According to LDA, Sn2Ga2Te5 in P-3m1 has a volume of 28 Å³ per atom.

At the SevenNet-l3i5 (machine-learned potential) level, MoCoNi2 in F-43m shows a formation energy of 0.0 eV per atom.

At the PBE level, ordered WSe0.75Te1.25 in P3m1 (ε_biax = +0.8% in the (0001) plane) (remark: doubtful) shows an electron effective mass of 0.54 electron masses.

According to TPSS, In3PAsSb in Imm2 has a volume of 30 Å³ per atom.

At the r2SCAN level, ordered Zr0.5Ti0.5O2 in P21 shows a formation energy of -3.5 eV per atom. As measured, ZrTiO4 (alloy, Pbcn) has a formation enthalpy of -2024 kJ/mol (298.15 K, oxide-melt solution calorimetry).

At the MACE-MPA-0 (machine-learned potential) level, Pb2TiSnO6 in I4mm (ε_biax = +0.8% in the (001) plane) shows a volume of 14 Å³ per atom.

According to PBE, SnGeO2 in P4mm has a calculated band gap of 0.7 eV.

According to MEAM (force field), fcc copper (at a pressure of 16 GPa) has a volume of 11 Å³ per atom. In experiments on Cu (Fm-3m) at ambient pressure, the volume is 11.83 Å³/atom (diffraction).

At the r2SCAN level, barium triselenide in P-421m (ε_biax = +0.75% in the (001) plane) shows a volume of 29 Å³ per atom. In experiments on unstrained BaSe3 (P-421m), the volume is 28.15 Å³/atom (diffraction).

At the RPBE level, RuCuAl6 in P-6m2 shows a density of states within about 0.2 eV of the Fermi level of 0.382 states/eV per atom.

According to AM05, MgCd2ZnO4 in P3m1 (-1.5% biaxial strain in the (11-20) plane, other dimensions held) has a hole mass (harmonic mean over directions) of 0.349 m_e.

At the PBE+U level, BaGdAuSe3 in Cmcm shows a volume of 28 Å³ per atom. When it is measured, the volume is 26.25 Å³/atom (diffraction).

At the PBEsol level, ScInO3 in R3c (at a pressure of 6 GPa) shows an electron effective mass of 0.40 electron masses.

At the PW91 level, ScCu2GaO4 in P312 (remark: doubtful: it includes the strain energy of another functional's geometry) shows a formation energy of -1.8 eV per atom.

At the LDA level, ordered Ta1.5Nb1.5Sn in R32 (remark: doubtful: it includes the strain energy of another functional's geometry) shows a formation energy of -0.2 eV per atom.

According to PBE, CSi3 in P3m1 (-1.2% biaxial strain in the (0001) plane) has a volume of 15 Å³ per atom.